First-principles data

rigid-ion Morse (force field) run on ZrSiO₄ (space group P6₃mc) finished: average volume per atom = 24.4 Å³/atom [experiment: ZrSiO4 (I41/amd): volume = 10.99 Å³/atom (diffraction)]
PET-OMat-S (machine-learned potential) run on high-temperature clinoenstatite (MgSiO₃), at 2.5 gigapascals finished: average volume per atom = 10.9 Å³/atom [experiment: MgSiO3 (Pbca) at ambient pressure: volume = 10.40 Å³/atom (diffraction)]
SevenNet-l3i5 (machine-learned potential) run on KScRu₂O₆ (space group I4̄2m) finished: average volume per atom = 11.7 Å³/atom
PET-OMat-S (machine-learned potential) run on pyrite-type RuO₂ finished: average volume per atom = 9.7 Å³/atom [experiment: RuO2 (P42/mnm): volume = 10.46 Å³/atom (diffraction)]
rigid-ion Morse (force field) run on Zn2ZrTiO6 (space group C2/m), -1% biaxial strain in the (001) plane finished: average volume per atom = 12.3 Å³/atom
PET-OMat-S (machine-learned potential) run on Ruddlesden-Popper Sr₂HfO₄ (space group I4/mmm) finished: average volume per atom = 15.5 Å³/atom
MACE-MPA-0 (machine-learned potential) run on ZnS (space group P3m1), -2.4% (0001) biaxial strain finished: average volume per atom = 19.5 Å³/atom [experiment: unstrained ZnS (10-layer polytype, P63mc): volume = 19.76 Å³/atom (diffraction)]
MACE-MPA-0 (machine-learned potential) run on CaBiO3 (space group P21/c) finished: average volume per atom = 14.9 Å³/atom
DFT-LDA run on CaMgCo₂Al₈ (space group Cmmm), +2% (001) biaxial strain finished: average volume per atom = 17.2 Å³/atom
PET-OMAD-S (machine-learned potential) run on YHg (space group Pm3̄m) finished: average volume per atom = 24.6 Å³/atom [experiment: volume = 24.96 Å³/atom (diffraction)]
DFT (PBEsol) run on KYF4 (space group R-3m) finished: average volume per atom = 15.7 Å³/atom [experiment: KYF4 (P32): volume = 15.83 Å³/atom (293 K, diffraction)]
DFT (PBEsol) run on Cd₂Sb₂O₇ (space group Fd3̄m) finished: average volume per atom = 12.5 Å³/atom
MACE-MPA-0 (machine-learned potential) run on ZrSi₂C₂Sn (space group Imm2) finished: average volume per atom = 15.7 Å³/atom
DFT (PBEsol) run on 2H-AlN finished: average volume per atom = 10.5 Å³/atom [experiment: volume = 10.43 Å³/atom (diffraction)]
Stillinger-Weber (force field) run on Zn₅S₂SeTe₂ (space group Imm2) finished: average volume per atom = 23.9 Å³/atom
SevenNet-l3i5 (machine-learned potential) run on HfZrTi₂O₈ (space group Pmm2) finished: average volume per atom = 10.3 Å³/atom
DFT (PBEsol) run on LiNbO3 (space group C2/m), at 12 GPa finished: average volume per atom = 10.3 Å³/atom [experiment: LiNbO3 (R3c) at ambient pressure: volume = 10.62 Å³/atom (293 K, diffraction)]
DFT (PBE) run on Cu3Au-type TiPt₃, -0.5% (110) biaxial strain finished: average volume per atom = 15.2 Å³/atom [experiment: unstrained TiPt3 (Pm-3m): volume = 14.80 Å³/atom (diffraction)]
r2SCAN meta-GGA run on TaNb3C4 (space group Imm2) finished: average volume per atom = 11.6 Å³/atom
SevenNet-l3i5 (machine-learned potential) run on CdSc2Te4 (space group I-4) finished: average volume per atom = 37.7 Å³/atom
PET-MAD-S 1.6 (machine-learned potential) run on Ga2AlAs3 (space group P3m1), P3m1 order with 17% unlike pairs finished: average volume per atom = 22.9 Å³/atom
rigid-ion Morse (force field) run on Zr3SiO8 (space group Pmmm) finished: average volume per atom = 10.4 Å³/atom
PET-OMat-S (machine-learned potential) run on MnSiN₂ (space group Pna2₁) finished: average volume per atom = 11.1 Å³/atom [experiment: volume = 10.89 Å³/atom (diffraction)]
PET-OMat-S (machine-learned potential) run on W3MoO12 (space group Cm), -1.2% uniaxial strain along [100] finished: average volume per atom = 14.3 Å³/atom